With PW91, we obtain for Pb2TeSe [P4/mmm] an atomic volume of 32.6 Å^3/atom.
With PBEsol, we obtain for lautite (CuAsS) [Pnma] an atomic volume of 18.8 Å^3/atom. Measurements on CuAsS (Pnma) find a volume of 19.37 Å³/atom (diffraction).
Calculations on CaF2-type NiSi₂ with vdW-DF-cx yield an atomic volume of 13.4 Å^3/atom. Measurements on NiSi2 (Fm-3m) find a volume of 13.17 Å³/atom (diffraction).
Calculations on Bi₅SbTe₉ [Cm] with LDA yield an atomic volume of 32.9 Å^3/atom.
With SevenNet-0 (machine-learned potential), we obtain for zirconium hafnium oxide (ZrHfO₄) [P4̄m2] an atomic volume of 11.5 Å^3/atom.
Calculations on WSSe [R3m] with PET-OMAD-S+D3(BJ) (machine-learned potential) yield an atomic volume of 17.6 Å^3/atom.
Calculations on palladium platinum cobalt oxide (PdPt₂Co₃O₆) [C2/m] with SevenNet-0 (machine-learned potential) yield an atomic volume of 11.7 Å^3/atom.
With r2SCAN, we obtain for cubic double perovskite WNiSr₂O₆ an atomic volume of 12.3 Å^3/atom. Experiment gives WNiSr2O6 (I4/m) a volume of 12.22 Å³/atom (diffraction).
Calculations on pyrochlore La2Ti2O7 [Fd-3m] with MACE-MPA-0 (machine-learned potential) yield an atomic volume of 13.1 Å^3/atom. Measurements on La2Ti2O7 (P21) find a volume of 12.65 Å³/atom (diffraction).
Calculations on rock salt ScN [Fm3̄m] with rev-vdW-DF2 yield an atomic volume of 11.4 Å^3/atom. Measurements on it find a volume of 11.39 Å³/atom (diffraction).
Calculations on vacancy-ordered double perovskite PtRb₂Cl₆ with RPBE yield an atomic volume of 30.7 Å^3/atom. When it is measured, the volume is 26.81 Å³/atom (diffraction).
With PET-MAD-S 1.6 (machine-learned potential), we obtain for Ga₅P₂Sb₃ [Imm2] an atomic volume of 25.1 Å^3/atom.
With PET-OMAD-S (machine-learned potential), we obtain for cadmium mercury telluride (CdHg₃Te₄) [P4̄3m] an atomic volume of 34.5 Å^3/atom.
Calculations on intermetallic ZnCd₃ [Immm] with PBEsol yield an atomic volume of 20.4 Å^3/atom.
With PBEsol, we obtain for lutetium yttrium oxide (LuYO₃) [Cm] an atomic volume of 13.1 Å^3/atom.
With PET-MAD-S 1.6 (machine-learned potential), we obtain for In₄SbAs₃ [Cm] an atomic volume of 29.9 Å^3/atom.